{"compound": "Fe2AlB2", "space_group": "Cmmm", "system": "(111) surface", "method": "DFT-r2SCAN", "remark": "on (111), O next to Al, H to Fe", "ΔE‡_diss(H2O*, r²SCAN) [eV]": 0.60, "ΔE‡_diss from H2O(g) (r²SCAN) [eV]": 0.13, "r2SCAN final-state (FS) energy of H2O split into neighbouring adsorbates [eV]": -0.70, "energy of the H2O dissociation transition state with the r2SCAN functional [eV]": 0.135}
{"compound": "AuS2Br", "space_group": "C2221, orthorhombic", "method": "vdW-DF3-opt2", "volume per atom [Å³ per atom]": 26.0}
{"compound": "ScV2O6", "space_group": "Cm, monoclinic", "method": "r²SCAN+U", "shear modulus [GPa]": 36, "Young's modulus of elasticity [GPa]": 100}
{"compound": "wurtz-stannite Ag2CdSiS4", "method": "DFT-r2SCAN", "calculated min. direct gap [eV]": 1.52, "experimental value": "band gap = 2.56 eV (powder, diffuse reflectance)"}
{"compound": "CdNi7C32O32", "space_group": "R3, rhombohedral", "system": "gap: G0W0", "method": "G0W0@r²SCAN", "calculated E_g^dir (G0W0, no excitonic effects) [eV]": 4.32}
{"compound": "CsBiHgTe3", "space_group": "Cmcm, orthorhombic", "method": "r²SCAN+rVV10", "volume per atom [Å³ per atom]": 37.2}
{"compound": "Ti4PdZn", "space_group": "P4/mmm", "method": "DFT-r2SCAN", "magnetization M [μ_B/atom]": 0.00}
{"compound": "V7Ga", "space_group": "Im-3m, cubic", "method": "DFT-r2SCAN", "volumetric mass density [g/cm3]": 6.48, "cohesive energy (E_coh) [eV atom⁻¹]": 4.56, "density of states at the Fermi level [per eV per atom]": 0.944}
{"compound": "Nb6RuPd", "space_group": "Pm-3, cubic", "system": "(211) slab", "method": "DFT-r2SCAN", "workfunction [eV]": 3.92}
{"compound": "CaMn2Ge2", "space_group": "I4/mmm, tetragonal", "system": "(105) slab", "method": "DFT-r2SCAN", "surface energy [J/m²]": 1.12}
{"compound": "La3AuSi3", "space_group": "Imm2, orthorhombic", "method": "DFT-r2SCAN", "magnetization M [μ_B/atom]": 0.00}
{"compound": "RbHg(NO3)Br2", "space_group": "P63/mmc, hexagonal", "method": "r²SCAN+rVV10", "conduction-band effective mass [m_e]": 1.20}
{"compound": "ThCu2", "space_group": "P6/mmm, hexagonal", "method": "r²SCAN+rVV10", "magnetization M [μ_B/atom]": 0.00}
{"compound": "IrS2 (iridium disulfide)", "space_group": "Pnma, orthorhombic", "method": "DFT-HSE06", "calculated VBM–CBM gap [eV]": 1.13, "experimental value": "optical gap = 0.9 eV (orthorhombic, polycrystal, p-type)"}
{"compound": "Fe(SeO3)F", "space_group": "P21/c, monoclinic", "method": "r²SCAN+U", "elongation of the equilibrium crystal shape": 1.15, "particle flatness (Wulff model)": 1.208, "relative area of the most exposed facet family in the Wulff construction [%]": 29, "average surface energy γ_avg of the Wulff particle [J/m²]": 0.55, "5 nm particle formation energy [eV atom⁻¹]": -1.467, "sphericity of the equilibrium crystal shape": 0.90}
{"compound": "Ca5Bi3O", "space_group": "I4/mcm", "method": "r²SCAN+rVV10", "bulk modulus [GPa]": 42}